{"formula": "tetragonal Pb₂CsBr₅", "xc": "rVV10", "bulk elastic modulus [GPa]": 20, "experimental value": "bulk modulus = 11.5 GPa (tetragonal layered, high-pressure diffraction)"}
{"formula": "hexagonal bismuth tellurochloride", "sg": "P6₃mc", "xc": "GGA-PBEsol", "E_form [eV/atom]": -0.6, "experimental value": "formation enthalpy = -165.2 kJ/mol (298 K, from decomposition vapour pressure data)"}
{"formula": "berthierite (FeSb₂S₄)", "sg": "Pnma", "xc": "r²SCAN+D4", "unit cell dimension a [Å]": 11.470, "b [Å]": 3.744, "lattice constant c [Å]": 14.148, "experimental value": "a = 11.401, b = 3.758, c = 14.148 Å (diffraction, on the paper's own axes)"}
{"formula": "zincblende copper(I) chloride", "case": "r2SCAN-optimized structure", "xc": "HSE", "remark": "on the structure from r²SCAN, of the electrons alone, at long wavelengths", "RI": 1.94, "birefringence magnitude": 0.000, "experimental value": "refractive index = 1.973 (at 589 nm)"}
{"formula": "UN", "sg": "Fm-3m", "xc": "revPBE+D3", "unit cell dimension a [Å]": 4.814, "experimental value": "a = 4.89 Å"}
{"formula": "L12 Rh₃Ti", "xc": "HSE", "unit cell dimension a [Å]": 3.802, "experimental value": "a = 3.815 Å (77.5 to 80 at% Rh, annealed 600 to 1630 C)"}
{"formula": "Gd(NO3)(OH)2", "sg": "P21", "xc": "r²SCANh", "calculated smallest valence-to-conduction band separation at the same k-point [eV]": 5.27}
{"formula": "YbAgGe", "sg": "P-62m", "xc": "revTPSS", "spin magnetic moment μS on the ytterbium atom [μB]": 0.00, "experimental value": "ordered moment = 1.62 μB (for Yb, neutron diffraction)"}
{"formula": "Mg2Si", "sg": "Fm-3m", "xc": "r²SCAN", "E_form [eV/atom]": -0.2, "experimental value": "formation enthalpy = -67 kJ/mol, or -0.23 eV/atom"}
{"formula": "alpha-tin monosulfide", "sg": "Pnma", "xc": "rev-vdW-DF2", "E_form [eV/atom]": -0.5, "experimental value": "formation enthalpy = -100 kJ/mol, or -0.5182 eV/atom (298 K)"}
{"formula": "orthorhombic potassium metavanadate", "sg": "Pbcm", "xc": "revPBE+D3", "remark": "of the electrons alone, at long wavelengths", "RI": 1.80, "birefringence magnitude": 0.159, "experimental value": "refractive index = 1.72 (at 589 nm, least principal value), size of the birefringence = 0.142"}
{"formula": "trigonal cobalt bromide", "sg": "P3̄m1", "case": "geometry from r2SCAN+U with rVV10 dispersion", "xc": "mTASK", "calculated smallest valence-to-conduction band separation at the same k-point [eV]": 2.66, "experimental value": "CoBr2 (P-3m1): band gap = 3.0 eV (film, 1 layer, scanning tunnelling spectroscopy)"}